Computed values

Formula & Symmetry & System & observed & Theory & Remark & Atomic volume [Å³ per atom] \\
\hline
KTlInTiCl6 & R3 & +1% equibiaxial strain in (11-20) & - & r2SCAN & - & 30 \\
Ca3Ga4Si2 & C2/m & - & - & PET-MAD-S 1.6 (machine-learned potential) & - & 22 \\
Ag6AsPS6 & R3 & - & - & PET-MAD-S 1.6 (machine-learned potential) & - & 22 \\
Pd3PtNi6 & Cm & Cm configuration, 41% heteroatomic pairs & - & EAM (force field) & - & 12 \\
C7H16F3NO3S & P-1 & - & volume = 10.01 Å³/atom (173 K, diffraction) & HSE06+D3 & - & 9 \\
C2H6Br5SeTa & Cmc21 & at a pressure of 4 GPa & - & rVV10 & - & 17 \\
Cu5Zn4Tl & P4/mmm & - & - & r2SCAN & - & 14 \\
Sc4CSeS & Imma & - & - & PBEsol & - & 19 \\
TaW2SiMo2 & I4/mmm & - & - & PBEsol & - & 15 \\
MgGeZnSe3 & P3m1 & at a pressure of 0.5 GPa & - & r2SCANh & - & 20 \\
Ca2MnO3Br & P4/nmm & - & - & r2SCAN+D3(BJ) & not the ground state & 15 \\
La3RhSe2 & I4/mmm & - & - & HSE06 & - & 28 \\
Sb6SeS5 & P1 & - & - & rev-vdW-DF2 & - & 27 \\
NaBaTiBiO6 & F-43m & +0.5% equibiaxial strain in (001) & - & PBEsol & - & 13 \\
Ta4SnC2As & P-6m2 & +2.4% equibiaxial strain in (0001) & - & HSE06 & - & 15 \\
C10H2CuF12O4 & P-1 & at a pressure of 2 GPa & C10H2CuF12O4 (P-1) at ambient pressure: volume = 12.02 Å³/atom (100 K, diffraction) & r2SCAN+D3(BJ)-ATM & - & 10 \\
B3Al5As3P5 & R3m & - & - & PET-MAD-S 1.6 (machine-learned potential) & - & 18 \\
antimony pentachloride & P63/mmc & at a pressure of 1.5 GPa & SbCl5 (P63/mmc) at ambient pressure: volume = 32.43 Å³/atom (diffraction) & PET-OMAD-S+D3(BJ) (machine-learned potential) & - & 27 \\
SrZrSb2 & R-3m & - & - & r2SCAN & - & 30 \\
AuNiIn2 & P3m1 & - & - & PBEsol & - & 19 \\
BiTeSe3 & P21/m & at a pressure of 0.5 GPa & - & PBEsol & - & 30 \\
MgCd2Sn2Se5 & R-3m & R-3m configuration, 40% heteroatomic pairs & - & PBEsol & - & 24 \\
K2PbZn2S4 & C2/m & - & - & r2SCAN & - & 25 \\
C7H3F2Bi & P21/m & - & - & r2SCAN+rVV10+SOC & - & 13 \\
GdSn3 & P4/mmm & [110] axis strained uniaxially by -1% & unstrained GdSn3 (Pm-3m): volume = 25.46 Å³/atom (diffraction) & r2SCAN & - & 26 \\
antifluorite dimagnesium carbide & - & - & - & r2SCAN & - & 13 \\
AgIn5 & Cmmm & +1.6% biaxial strain in the (100) plane & - & PET-OMat-S (machine-learned potential) & doubtful: it relaxed to a cell whose proportions differ from the given one's by over 8% & 26 \\
Be3HgS4 & P-43m & - & - & PBEsol & - & 17 \\
V4W & I4/m & - & - & r2SCAN+SOC & - & 14 \\
La2Cu2Se5 & P42/m & - & - & r2SCAN & - & 25 \\
Mg6WO8 & Fm-3m & - & - & MACE-MPA-0 (machine-learned potential) & - & 11 \\
HfZr2SiC4 & P3m1 & - & - & r2SCAN & - & 15 \\